Computed values

Compound, Symmetry, System, measured, Functional, Remark, Result
rhombohedral RbLi₂InF₆, "R3̄, No. 148", -, -, r²SCAN, doubtful, harmonic mean of the directional hole effective masses 3.935 m_0
rhombohedral Mg₂Fe₃Ga, "R3̄m, No. 166", -, -, HSE, doubtful: it includes the strain energy of another functional's geometry, formation enthalpy 0.06 eV per atom
rhombohedral Y₃C, "R3̄m, No. 166", at a pressure of 0.5 GPa, -, MACE-MPA-0 (machine-learned potential), -, volume per atom 25.7 Å³/atom
cubic CuPo, "F4̄3m, No. 216", -, -, r2SCAN+SOC, -, DOS within ~0.2 eV of EF 0.570 states/eV per atom; ⟨vF⟩ 6.025 10⁵ m/s
Mo4SSe3Te4, Cm, -, -, revTPSS, -, me* 0.62 m_0
tetragonal Co₂Ag₃Al₃, "P4/mmm, No. 123", -, -, SCAN+rVV10, -, DOS within ~0.2 eV of EF 0.340 states/eV per atom; spin polarization around the Fermi energy -13.52 %; largest on-site spin moment 1.246 Bohr magnetons
La2LuScGa4, P4/mmm, -, -, revTPSS, -, calculated bandgap 0.00 eV
monoclinic benzene (C₆H₆), -, at a pressure of 0.5 GPa, "C6H6 (P21/c) at ambient pressure: volume 8.51 Å³/atom (296 K, diffraction)", LDA, -, volume per atom 8.0 Å³/atom